DFT results

1. CuNbBr6 (P1): r2SCAN+D4 magnetic moment per atom 0.00 μ_B/atom
2. Bi2MgO6 (P-31m), nonmagnetic calculation: r2SCANh calculated Eg (direct) 1.84 eV, mass density 7.81 g/cc; vs experimental value: Bi2MgO6 (P42/mnm): band gap = 1.8 eV (powder, optical band gap)
3. Hf2W3Fe (P63/mmc): DFT (r2SCAN) magnetic moment per atom 0.00 μ_B/atom
4. K2MgSnO4 (I-4): hybrid DFT (HSE06) calculated VBM–CBM gap 4.42 eV